- SeOF2 (P1), P = 1 GPa: r²SCAN+D3(BJ) calculated minimum direct band gap 4.841 eV
- Mn3FeAl4 (P4/mmm): HSE06 hybrid DFT (remark: doubtful: it relaxed to a cell whose proportions differ from the given one's by over 8%) volume per atom 15 Å3/atom
- TaGeP (P4/nmm): vdW-DF-cx density of states within about 0.2 eV of the Fermi energy 0.237 states/eV per atom
- potassium magnesium copper sulfide (KMgCuS2) (P2/c), applied [001]–[010] shear of +4.5%: r2SCAN meta-GGA mean NN distance 2.424 Å, shortest Cu–neighbor distance in the first coordination shell 2.133 Å, distance from Cu to its farthest first-shell neighbor 2.136 Å
- lanthanum zirconium nitride (LaZr3N4) (Pm-3m): r2SCAN meta-GGA density of states within about 0.2 eV of the Fermi energy 0.328 states/eV per atom
- orthorhombic PbCsBr3 (Pnma): HISS calculated minimum direct band gap 4.166 eV
- CdMg3O4 (R-3m): DFT (PBEsol) me* 0.33 mₑ
- alpha-Co (P63/mmc): AM05 net magnetic moment μ 1.6 μB/atom; vs expt.: saturation moment per atom = 1.72 μB (from saturation magnetisation)
- Ca2AsPS6 (R3), +0.5% biaxial strain in the (0001) plane: rVV10 strain energy Es 0.322 meV/atom, mean biaxial stress (tension positive) 0.427 GPa
- silver niobium oxide (AgNbO3) (P4mm): vdW-DF3-opt2 calculated VBM–CBM gap 1.5 eV; vs expt.: AgNbO3 (perovskite): band gap = 2.7 eV (approximate value)
- PdTe2Se3 (Pm): SCAN density of states within about 0.4 eV of the Fermi energy 0.347 states/eV per atom
- scandium vanadium oxide (ScVO4) (P2/c), P = 6 GPa: r2SCAN meta-GGA (remark: without LO-TO splitting) highest optical phonon frequency at Γ 883 cm-1; vs expt.: ScVO4 (I41/a) at ambient pressure: highest zone-centre phonon = 826.1 cm⁻¹ (powder, Raman)
- In2CuPSe2 (I-4m2): HSE06 hybrid DFT E_f -0.5 eV per atom
- AlB2As3 (I-4m2), at 10 GPa: DFT (PBEsol) (remark: without LO-TO splitting) highest optical phonon frequency at Γ 701 cm-1
- intermetallic ScPt2Sn (P4/mmm): PET-OMat-S (machine-learned potential) E_f -0.8 eV per atom
- ZnTaF6 (P312): MACE-MPA-0 (machine-learned potential) B0 20 GPa
- Sn3Ge2S10 (P-3m1), -2.4% (0001) biaxial strain, out-of-plane dimension fixed: r²SCAN+rVV10 mean NN distance 2.484 Å, shortest S–neighbor distance in the first coordination shell 2.427 Å, distance from S to its farthest first-shell neighbor 2.522 Å
- intermetallic Pt5AuIn2 (I4/mmm): PET-OMAD-S (machine-learned potential) E_f -0.3 eV per atom
- SrBaAsI (R3m): MACE-MPA-0 (machine-learned potential) minimum optical phonon frequency ω_min at the Γ point (imaginary modes negative) 51.31 cm-1
- PbSnGe3Si3 (Pm): r2SCAN meta-GGA volume per atom 25 Å3/atom
- intermetallic Ta8MnMo (P-1): optB88-vdW density of states within about 0.2 eV of the Fermi energy 0.923 states/eV per atom
- VPd3Se4 (P-43m): PET-OMat-S (machine-learned potential) E_f -0.5 eV per atom
- RbKPdH2 (I4mm): DFT (PBEsol) minimum optical phonon frequency ω_min at the Γ point (imaginary modes negative) 58.86 cm-1
- intermetallic Ba2Ag3Ga (Pmm2): BEEF-vdW volume per atom 31 Å3/atom
- calcium tin oxide (Ca2SnO4) (Pbam), ε_biax = -1.5% in the (001) plane: PET-MAD-S 1.6 (machine-learned potential) volume per atom 13 Å3/atom; vs expt.: unstrained Ca2SnO4 (Pbam): volume = 13.02 Å³/atom (diffraction)
- YAgGa (P-6m2): HSE06 hybrid DFT density of states within about 0.4 eV of the Fermi energy 0.363 states/eV per atom
- calcium manganese fluoride (CaMnF6) (R-3): SevenNet-l3i5 (machine-learned potential) (remark: without LO-TO splitting) highest optical phonon frequency at Γ 594 cm-1
- TaAu3Se2Te2 (Cmm2): DFT (PBEsol) volume per atom 28 Å3/atom
- CaNa2SiSe4 (I-42m): MACE-MPA-0 (machine-learned potential) E_f -1.1 eV per atom
- Cs2Y2MgZnSe6 (Amm2): DFT (PBEsol) volume per atom 30 Å3/atom
- ScSi2 (P6/mmm): r2SCAN meta-GGA volume per atom 17 Å3/atom; vs expt.: volume = 14.97 Å³/atom (diffraction)
- K2VI3F (Immm): AM05 net magnetic moment μ 0.4 μB/atom